| Formula | Symmetry | Case | Method | Remark | Result | expt. |
|---|---|---|---|---|---|---|
| YNbSi(100) surface | #129 | 11.9 Å film | HSE06 hybrid DFT | - | DOS within ~0.2 eV of EF 0.687 states/eV per atom | - |
| Ta8Sn(110) surface | #139 | 6.9 Å film | r²SCAN+SOC | - | theoretical bandgap 0.0 eV | - |
| CdSnSe2 | P-1 | - | r²SCAN+D3(BJ) | - | theoretical energy gap between occupied and unoccupied states 0.000 eV | - |
| La5Ag2Sb | #140 | Li dopant on an Ag site (LiAg), 1 in 8 | r2SCAN meta-GGA | - | substitutional energy 0.8 eV | - |
| iron(II,III) sulfide | #12 | - | DFT (PBEsol) | doubtful: it relaxed to a cell whose proportions differ from the given one's by over 8% | DOS within ~0.4 eV of EF 0.776 states/eV per atom; spin polarisation near the Fermi level 0.08 %; highest spin magnetic moment among all atomic sites 0.377 Bohr magnetons | Fe3S4 (Fd-3m): ordered moment = 3.25 μB (for Fe, on the octahedral site, the larger of the two, at 10 K, by neutron powder diffraction) |
| Hf4Ti4Al15Ga | #44 | close pair | r2SCAN meta-GGA | - | minimum Ga–Ga separation 2.612 Å | - |
| Cs2PtNiH6 | #164 | - | r2SCAN meta-GGA | - | unit cell dimension a 6.277 Å; cell parameter along the c axis 4.985 Å; ρ 5.130 g/cm³; average nearest-neighbor distance 2.030 Å; average distance from Pt to its 6 nearest neighbors 1.743 Å | - |
| ScIn2CrO6 | R3 | - | DFT (PBEsol) | - | Voigt–Reuss–Hill shear modulus 77.37 GPa; Hill-averaged Young's modulus 203.3 GPa; elastic stiffness constant C11 310.8 GPa; elastic stiffness constant C12 158.1 GPa; elastic stiffness constant C13 126.8 GPa; elastic stiffness constant C33 227.2 GPa | - |
| Ga2Al4P3Sb3 | #115 | - | PET-MAD-S 1.6 (machine-learned potential) | - | Voigt–Reuss–Hill shear modulus 35.88 GPa; Hill-averaged Young's modulus 90.34 GPa; elastic stiffness constant C11 116.7 GPa; elastic stiffness constant C12 24.31 GPa; elastic stiffness constant C13 45.62 GPa; elastic stiffness constant C33 97.61 GPa | - |
| MgRh2PdB | P2/m | Cu substituting for Pd, 1 in 6 | HSE06 hybrid DFT | - | DOS within ~0.4 eV of EF 0.537 states/eV per atom | - |
| Rb2ZrCl4Br2 | C2/m | (010) surface, 14.5 Å film | rev-vdW-DF2 | - | CBM depth below vacuum 3.8 eV | - |
| SnPt2O6 | #12 | - | SevenNet-l3i5+D3(BJ) (machine-learned potential) | without LO-TO splitting | highest Γ-point phonon frequency 581 cm-1 | - |
| Cu2GeS2Te | Imm2 | - | HSEsol | - | average electron effective mass 0.25 mₑ | - |
| cadmium metagermanate | #15 | - | DFT (PBEsol) | - | theoretical bandgap 1.5 eV | - |
| Nb9Mo7 | #221 | Sn dopant on a Nb site (SnNb) (next to 7 Mo and 1 Nb), 1 in 18 | HSE06 hybrid DFT | - | substitutional energy 0.7 eV | - |
| ThCr2Si2-type HoFe2Si2 | I4/mmm | (100) surface, 3.9 Å film | DFT (PBEsol) | - | E_vac − EF 4.2 eV | - |
| Zr2AuAl2 | #12 | Ag dopant on an Au site (AgAu), 1 in 6 | r²SCAN+D3(BJ)-ATM | - | DOS within ~0.4 eV of EF 0.558 states/eV per atom | - |
| Y3Sb2Se(11-20) surface | #164 | 8.5 Å film | PET-OMAD-S (machine-learned potential) | - | surface energy per unit area 1.0 J/m^2 | - |
| YPd2Ga(100) surface | #62 | 3.6 Å film | DFT (PBEsol) | - | E_vac − EF 4.2 eV | - |
| CdSnS2(11-20) surface | #186 | 9.9 Å film | GAM | - | ionization energy 5.2 eV | - |
| BaYCu2Ge2 | P-3m1 | neutral Ba-on-Y antisite, 24-atom cell | DFT (PBEsol) | - | DOS within ~0.4 eV of EF 0.533 states/eV per atom | - |
| Na3Ca3Sb2Bi | #189 | - | HSE06 hybrid DFT | - | theoretical bandgap 1.2 eV | - |
| Ir5ZnAl4(101) surface | #123 | 11.7 Å film | r²SCAN+D3(BJ) | - | DOS within ~0.2 eV of EF 0.298 states/eV per atom | - |
| ScRhPtSn | #119 | - | HSE06 hybrid DFT | - | DOS within ~0.2 eV of EF 0.182 states/eV per atom; Fermi-surface average of vF 4.617 10⁵ m/s | - |